{"formula": "Na2 O1", "sg": "#62", "case": "uniaxially strained by +2% along [100]", "xc": "LDA", "remark": "doubtful: it includes the strain energy of another functional's geometry", "strain energy [meV per atom]": 5.838}
{"formula": "Br1 Hf1 N1", "case": "2D form, in-plane ε_xx = ε_yy = +1%", "xc": "PBEsol", "remark": "without LO-TO splitting", "maximum zone-center phonon frequency (no LO-TO splitting) [cm-1]": 658}
{"formula": "Hg1 O1", "sg": "#216", "xc": "r²SCAN", "remark": "without LO-TO splitting", "maximum zone-center phonon frequency (no LO-TO splitting) [cm-1]": 189}
{"formula": "Al1 O3 Sc1", "sg": "#12", "case": "uniaxially strained by -0.75% along [100]", "xc": "PBEsol", "longest O bond length in the first coordination shell [Å]": 1.795, "mean transverse normal strain [%]": 0.190}
{"formula": "ordered In1.5Al0.5O3", "sg": "#146", "case": "-1.2% (0001) biaxial strain", "xc": "HSE06@PBE", "theoretical E_g (direct) [eV]": 3.539}
{"formula": "ordered W0.25Mo0.75S2", "sg": "#25", "case": "-2% (010) biaxial strain", "xc": "MACE-MPA-0+D3(BJ) (machine-learned potential)", "strain energy [meV per atom]": 17.07, "direction-averaged in-plane stress σ_ip (positive for tension) [GPa]": -8.037}
{"formula": "HfSe2", "sg": "P63mc", "xc": "LDA", "theoretical E_g (direct) [eV]": 1.258, "measured": "HfSe2 (1T, P-3m1): smallest direct gap 2.02 eV (reflectivity)"}
{"formula": "Ni2 Pd1 Pt1 Si4", "sg": "#6", "xc": "revPBE", "average DOS within approximately ±0.2 eV of the Fermi level [states/eV per atom]": 0.275}
{"formula": "Cd3 S2 Se1", "sg": "#119", "xc": "PBEsol", "crystallographic density D_x [g/cm^3]": 5.173, "mean nearest-neighbour distance [Å]": 2.542, "cell length a [Å]": 4.176, "c [Å]": 17.68, "⟨d_NN⟩ (Cd site, 4-fold coordination) [Å]": 2.556}
{"formula": "C2 Ta1 V1", "sg": "#123", "xc": "r²SCAN", "enthalpy of formation [eV per atom]": -0.62}
{"formula": "Mg4GeHfO8", "sg": "P3m1", "xc": "MACE-MPA-0 (machine-learned potential)", "remark": "without LO-TO splitting", "maximum zone-center phonon frequency (no LO-TO splitting) [cm-1]": 724}
{"formula": "C2 Hf1 N2 Ta3", "sg": "#156", "case": "uniaxially strained by -2.4% along [0001]", "xc": "PBE", "mean transverse normal strain [%]": 0.730}
{"formula": "ordered Ta0.5Nb0.5WAs4", "sg": "#8", "case": "-2% (100) biaxial strain", "xc": "PBE", "average DOS within approximately ±0.4 eV of the Fermi level [states/eV per atom]": 0.322}
{"formula": "B1 ZrC", "case": "at 15 gigapascals", "xc": "LDA", "average DOS within approximately ±0.2 eV of the Fermi level [states/eV per atom]": 0.146}
{"formula": "Ge2 Ni1 Pd1", "sg": "#31", "case": "uniaxially strained by -0.5% along [001]", "xc": "r²SCAN", "mean atomic volume [Å³/atom]": 14.8}
{"formula": "PdSi", "sg": "Pm-3m", "xc": "PET-OMat-S (machine-learned potential)", "mean atomic volume [Å³/atom]": 14.3, "measured": "PdSi (Pnma): volume 14.51 Å³/atom (diffraction)"}
{"formula": "Hf1 O8 Si2 Ta1", "sg": "#12", "case": "-1.5% (100) biaxial strain", "xc": "r2SCAN+D3(BJ)", "mean atomic volume [Å³/atom]": 12.0}
{"formula": "ordered In0.5GaAl0.5O3", "sg": "#8", "case": "+0.5% (100) biaxial strain", "xc": "PBE", "cell length a [Å]": 12.67, "length of lattice vector b [Å]": 3.155, "c [Å]": 5.991, "crystallographic density D_x [g/cm^3]": 5.367, "mean nearest-neighbour distance [Å]": 1.877, "smallest first-neighbour distance of indium [Å]": 2.134}
{"formula": "Ce2NbVO8", "sg": "I-4", "xc": "r²SCAN", "net magnetization [Bohr magnetons per atom]": 0.17}
{"formula": "Al1 Ga1 O3", "sg": "#161", "case": "uniaxially strained by +1% along [1-100], zero transverse strain", "xc": "PBEsol", "strain energy [meV per atom]": 1.195, "longitudinal stress in uniaxial tension (+) or compression (−) [GPa]": 4.131}
{"formula": "As2 Ga7 P4 Sb1", "sg": "#160", "case": "uniaxially strained by +1.5% along [0001]", "xc": "PBE", "strain energy [meV per atom]": 1.929, "longitudinal stress in uniaxial tension (+) or compression (−) [GPa]": 1.866}
{"formula": "Fe1 Ru1 Te4", "sg": "#10", "case": "uniaxially strained by +2% along [010]", "xc": "PBEsol", "mean atomic volume [Å³/atom]": 21.7}
{"formula": "Hf1 Mn2 O9 Sr3", "sg": "#99", "xc": "LDA", "remark": "doubtful: it includes the strain energy of another functional's geometry", "enthalpy of formation [eV per atom]": -3.08}
{"formula": "Ga3AlN2As2", "sg": "Cmm2", "case": "+1% biaxial strain in the (001) plane", "xc": "PBEsol", "average DOS within approximately ±0.2 eV of the Fermi level [states/eV per atom]": 0.118, "strain energy [meV per atom]": 1.177, "direction-averaged in-plane stress σ_ip (positive for tension) [GPa]": 1.334}